Computed values

PET-OMAD-S (machine-learned potential) run on LiHfPtAl [F-43m] finished: GH = 70.16 GPa, modulus of elasticity (Hill average) = 180.8 GPa, C11 = 199.4 GPa, C12 = 113.6 GPa, C44 = 97.53 GPa, polycrystalline Poisson's ratio ν (Hill average) = 0.288
r2SCAN meta-GGA run on K3YV2O8 [P-3m1] finished: volume per atom = 16.3 Å^3/atom [measured: volume 16.37 Å³/atom (293 K, diffraction)]
r2SCAN meta-GGA run on LaTlS2 [R-3m] finished: a-axis length = 4.275 angstrom, c-axis lattice parameter = 22.25 angstrom, ρ = 5.763 g/cc, ⟨dNN⟩ = 3.001 angstrom
PET-OMAD-S (machine-learned potential) run on WSnO4 [Pnna], biaxially strained by +1.5% in the (100) plane (remark: without LO-TO splitting) finished: highest-frequency Γ mode without LO–TO splitting = 932 1/cm [measured: unstrained WSnO4 (Pnna): highest zone-centre phonon 778 cm⁻¹ (powder, micro-Raman spectroscopy)]
DFT (PBEsol) run on Ba2TiPtO6 [Fm-3m] (remark: doubtful) finished: relative permittivity εr (electronic contribution, averaged over directions) = 7.787, zero-frequency electronic refractive index (directional average) = 2.791
BEEF-vdW run on FeMn3PtNi4 [Imm2] (remark: not the ground state; doubtful: it includes the strain energy of another functional's geometry) finished: enthalpy of mixing ΔH_mix from the I4/mmm end members FePt4Ni4 and FeMn4Ni4 = -64.05 meV per atom
BLYP run on Sc3CoIn2 [P4/mmm] (remark: doubtful: the run may have ended in a false, metastable or unconverged electronic or spin state) finished: spin polarization around the Fermi energy = -0.01 %, largest single-site spin moment (m_max) = 0.749 Bohr magnetons
HSE06+BSE run on CaHe2HfF6 [Fm-3m] finished: Eb (lowest direct exciton) = 3.614 eV, lowest bright exciton energy = 7.289 eV, RI at 589 nm (incl. excitons) = 1.460